First-principles data

According to WC, BaAu (space group P6_3/mmc) has a density of electronic states g(E) within roughly 0.2 eV on either side of the Fermi level of 0.632 states/eV per atom and a Fermi velocity averaged over the Fermi surface of 4.890 10⁵ m/s.
According to PBEsol+D3, magnesium silicide (space group P6_3/mmc) has a volume per atom of 18.3 A^3/atom. Measurements on Mg2Si (Fm-3m) find a volume of 21.22 Å³/atom (diffraction).
According to r2SCAN, Cs2Bi2O5 (space group P1) (uniaxial strain ε = -1.5% along [100]) has a volume per atom of 22.8 A^3/atom.
At the mBEEF level, α-Sr2VO4 (space group I4/mmm) (ε_biax = +1.6% in the (100) plane) shows a net magnetization of 0.14 μ_B/atom.
At the OFR2 level, WNbCSn (space group P-3m1) shows a density of electronic states g(E) within roughly 0.2 eV on either side of the Fermi level of 0.564 states/eV per atom.
According to BEEF-vdW, Au5Ag (space group Cmmm) (uniaxial strain ε = +1% along [010]) has a density of electronic states g(E) within roughly 0.2 eV on either side of the Fermi level of 0.289 states/eV per atom, an E(ε) − E(0) of 0.170 meV atom⁻¹ and a uniaxial stress (+ tensile, − compressive) of 0.405 GPa.
According to HSEsol, TiOsCoGa (space group F-43m) (remark: without LO-TO splitting) has a highest optical phonon frequency at Γ of 288 1/cm.
According to r2SCAN, ZrAuAl (space group Cmcm) has a calculated band gap E_g of 0.00 eV.
According to BEEF-vdW, ordered Mg0.5Zn0.5S (space group I4_1/amd) has a volume per atom of 17.5 A^3/atom.
According to LDA, Rb2AsCl5 (space group I4mm) has a formation energy of -1.58 eV per atom.
According to optB86b-vdW, Ru2Rh3Al5 (space group P4/mmm) has a density of electronic states g(E) within roughly 0.2 eV on either side of the Fermi level of 0.325 states/eV per atom.
According to r2SCAN, BeZn3S2Se2 (space group Amm2) has a formation energy of -0.93 eV per atom.
According to PBEsol, MgBeSe2 (space group Cm) (remark: without LO-TO splitting) has a highest optical phonon frequency at Γ of 506 1/cm.
According to LDA, VAu3 (space group P4/mmm) (remark: not the ground state; doubtful) has a volume per atom of 15.5 A^3/atom.
According to PBEsol, Hf2OSe (space group R3m) (remark: doubtful) has a Drude ħω_p (c-axis component) of 4.755 eV and a ρλ figure of merit for c-axis transport of 13.30 10⁻¹⁶ Ω m².
According to PBEsol, GaAlNAs (space group P-4m2) (at the lattice parameters of GaAlNP) has a frequency of the lowest Γ-point optical mode (negative values denote imaginary frequencies) of 64.16 1/cm.
At the PBEsol level, Cs3Cl2I (space group P-3m1) (remark: without LO-TO splitting) shows a highest optical phonon frequency at Γ of 129 1/cm.
According to MACE-MPA-0 (machine-learned potential), MgCdS2 (space group I-42d) has a formation energy of -1.03 eV per atom.
According to r2SCAN, Rb2GeF2Cl4 (space group I4/mmm) has an ε_s of 6.2.
At the PBEsol level, Zr2AsP (space group R3m) (remark: doubtful) shows an electron-phonon resistivity at 300 K of 35.9 micro-ohm cm.
According to HISS, TaNb5 (space group Cmmm) has a volume per atom of 17.9 A^3/atom.
According to HSE06, BaCo2Cu (space group Cm) has a calculated band gap E_g of 0.00 eV.
According to MACE-MPA-0 (machine-learned potential), ZrNi2Cu (space group I4/mmm) has a formation energy of -0.32 eV per atom.
According to WC, ZnLaAg2 (space group R-3m) has a volume per atom of 22.0 A^3/atom.